DFT results

Crystal; Symmetry; experimental value; Functional; Remark; Enthalpy of formation [eV atom⁻¹]
Ta5Mo; P4/mmm; -; DFT-HSE06; -; -0.1
rubidium hexachlorotellurate(IV); I4/m; Rb2TeCl6 (Fm-3m): formation enthalpy -1237 kJ/mol (single crystal, 298 K); r2SCAN+D3(BJ)-ATM; doubtful: it includes the strain energy of another functional's geometry; -1.5
Y2ZnIn3; Cm; -; SevenNet-0 (machine-learned potential); -; -0.5
LaSeO3Cl; P21/m; -; DFT-HSE06; -; -2.1
AlB2-type manganese diboride; -; formation enthalpy -63.4 kJ/mol, or -0.219 eV per atom (at 298 K, by high-temperature solution calorimetry); DFT-r2SCAN; -; -0.3
Ba3Sr3Zn2; Immm; -; PET-MAD-S 1.6 (machine-learned potential); -; -0.1
BaSr3Au4Sn2; C2; -; DFT-PBEsol; -; -0.7
NaLi2Bi; Immm; -; WC; -; -0.5
Ni2ZnGe; Fm-3m; -; RPA@r2SCAN; -; -0.2
Be2HgSSe2; Cmc2_1; -; r2SCAN+rVV10; doubtful: it includes the strain energy of another functional's geometry; -0.7
Pd9Al2Sn; P-3m1; -; DFT-r2SCAN; -; -0.6
CsLiHgS2; I-4m2; -; rSCAN; -; -1.1
LaAgSb; I4_1md; -; DFT-r2SCAN; -; -0.8
ordered TlAuSe1.5S0.5; Amm2; -; DFT-HSE06; -; -0.2
I8Br3Cl; P1; -; r2SCAN+D3(BJ); -; -0.4
LiCuC2; P4/mmm; -; SevenNet-l3i5 (machine-learned potential); -; 0.2